Simulation summary

| Crystal | Symmetry | experiment | Method | Bulk modulus [GPa] |
|---|---|---|---|---|
| orthorhombic CsLi₂(OH)₃ | Cmcm | - | DFT (r2SCAN) | 26 |
| cubic Ga₄SbAs₃ | P4̄3m | - | DFT (r2SCAN) | 66 |
| hexagonal CrN₂ | P6₃/mmc | bulk modulus 286 GPa (in situ high-pressure X-ray diffraction) | DFT (r2SCAN) | 343 |
| Mg3ZnO4 | Cm | - | DFT (r2SCAN) | 130 |
| L12 MnZn₃ | Pm3̄m | - | DFT (r2SCAN) | 95 |
| monoclinic Ti₄NbTe₈ | Cm | - | r2SCAN+rVV10 | 49 |
| monoclinic Ni₃Ir₈ | C2/m | - | DFT (r2SCAN) | 325 |
| tetragonal KCo₂Se₂ | I4/mmm | - | DFT (r2SCAN) | 42 |
| monoclinic Ti₅S₈ | C2/m | - | DFT (r2SCAN) | 73 |
| cubic KPF₆ | Fm3̄m | KPF6 (phase not stated): bulk modulus 15 GPa | DFT (r2SCAN) | 17 |
| Heusler Co₂FeSn | Fm3̄m | - | DFT (r2SCAN) | 182 |
| trigonal Zn₅SeS₄ | P3m1 | - | r2SCAN+rVV10 | 78 |
| HfTi5C5 | C2/m | - | DFT (r2SCAN) | 220 |
| monoclinic Fe₂Al₉ | P2₁/c | - | DFT (r2SCAN) | 102 |
| Ag3BiTe3 | R-3 | - | r2SCAN+rVV10 | 39 |
| orthorhombic Mn₃C | Pnma | - | DFT (r2SCAN) | 116 |
| K2Sn2O3 | I213 | - | r2SCAN+rVV10 | 30 |
| rhombohedral InSnTe | R3̄m | - | r2SCAN+rVV10 | 27 |
| CsY2CuS4 | Cmcm | - | DFT (r2SCAN) | 58 |
| cubic Y₃Ni₆In₂ | Im3̄m | - | DFT (r2SCAN) | 98 |
| cubic CeN | Fm3̄m | bulk modulus 135.2 GPa (powder, angle-dispersive synchrotron XRD in diamond anvil cell) | DFT (r2SCAN) | 123 |
| monoclinic LaAsP₄ | P2₁/m | - | r2SCAN+D4 | 60 |
| monoclinic LiBeH₃ | C2 | - | DFT (r2SCAN) | 25 |
| monoclinic Cu₄ZrSe₄ | P2/m | - | DFT (r2SCAN) | 68 |
| rhombohedral Ba₂MgB₆O₁₂ | R3̄ | - | DFT (r2SCAN) | 68 |
| trigonal BaCa₂Sb₂ | P3̄m1 | - | r2SCAN+rVV10 | 33 |
| monoclinic HfTi₅N₆ | C2/m | - | DFT (r2SCAN) | 287 |
| triclinic Na₆Zn(SO₄)₄·2H₂O | P1̄ | - | r2SCAN+rVV10 | 48 |
| orthorhombic HfTi₂C₃ | Immm | - | DFT (r2SCAN) | 252 |
| orthorhombic Cs₂VF₅ | Pnma | - | r2SCAN+U | 32 |
| orthorhombic Na₂ZnS₂ | Ibam | - | DFT (r2SCAN) | 36 |
| Sr3Al2O6 | C2/m | - | DFT (r2SCAN) | 37 |